DFT results

At the PBE level, PbGeTe2 (space group R3m) shows a computed E_gap of 0.49 eV. At the LDA level, InGaAsSb (space group R3m) ((0001)-plane biaxial strain: +1.5%) shows a computed E_gap of 0.00 eV. According to r2SCAN, Pt4GeSi (space group C2/m) (at 6 GPa) has a computed E_gap of 0.00 eV. According to r²SCAN+D3(BJ), BAlPSb (space group R3m) (at 4 GPa) has a computed E_gap of 0.00 eV. According to GW (G0W0@PBE), Al2AsP (space group P-4m2) has a computed E_gap of 1.95 eV. At the r2SCAN level, TiHfO4 (space group F-43m) (+1% biaxial strain in the (001) plane) shows a computed E_gap of 4.53 eV. When TiHfO4 (orthorhombic, Pbcn) is measured, the optical gap is 3.42 eV (nanostructure, nanocrystalline sputtered film, allowed indirect transition, optical transmission). According to PBEsol, GeSiCSn (space group Cm) ((001)-plane biaxial strain: -0.75%) has a computed E_gap of 0.00 eV. According to vdW-DF-cx, HgCd3S3Te (space group Cm) (on the lattice of HgZn3S3Te) (remark: doubtful: a control may not isolate what it is meant to, or may not be quite as described) has a computed E_gap of 0.19 eV. According to PBEsol, Ca2HfMnBi4 (space group P-4m2) has a computed E_gap of 0.00 eV. According to HSE06, CuAu-ordered Ga2PAs (space group P-4m2) has a computed E_gap of 1.50 eV. In experiments on Ga2PAs (alloy, F-43m), the band gap is 2.0 eV (300 K). According to PBE, In4GaAl2P7 (space group R3m) (uniaxial [11-20] strain of +3%) has a computed E_gap of 0.57 eV. At the PBEsol level, InGaSeTe (space group Fmmm) shows a computed E_gap of 0.00 eV. According to RPBE, Ge3Sc2Se3Te3 (space group C2/m) (at a pressure of 1.5 GPa) has a computed E_gap of 0.23 eV. According to HSE03, CeHfO4 (space group C2/c) has a computed E_gap of 3.36 eV. According to PBE+D3, a 2D sheet of As2STe2 has a computed E_gap of 0.74 eV. According to PBE, Ni2InBi (space group P4mm) has a computed E_gap of 0.00 eV.